Calculations on B2 HfPd with DFT-r2SCAN yield a heat of formation of -0.60 eV atom⁻¹. In experiments on HfPd (Cmcm), the formation enthalpy is -134.8 kJ/mol (high-temperature mixing calorimetry at 1400 K).
Calculations on tetragonal U2O2Te (space group I4/mmm, No. 139) with DFT-r2SCAN yield an EFG Vzz (O) of 0.50 ×10²¹ V/m², an EFG asymmetry parameter η at the O site of 0.56, an absolute value of the nuclear quadrupole coupling constant of oxygen of 0.308 MHz, a highest-frequency O NQR line of 0.087 MHz, an EFG Vzz (Te) of -1.28 ×10²¹ V/m² and an EFG asymmetry parameter η at the Te site of 0.35.
Calculations on rhombohedral Ca3WO6 (space group R-3, No. 148) with DFT-r2SCAN yield a 11 component of the elastic stiffness tensor in Voigt notation of 205 GPa, a 12 component of the elastic stiffness tensor in Voigt notation of 74.7 GPa, a 13 component of the elastic stiffness tensor in Voigt notation of 87.0 GPa, a 33 component of the elastic stiffness tensor in Voigt notation of 163 GPa, a 44 component of the elastic stiffness tensor in Voigt notation of 48.6 GPa and a 14 component of the elastic stiffness tensor in Voigt notation of -0.1 GPa.
Calculations on cubic KSbO3 with DFT-r2SCAN yield a heat of formation of -1.79 eV atom⁻¹.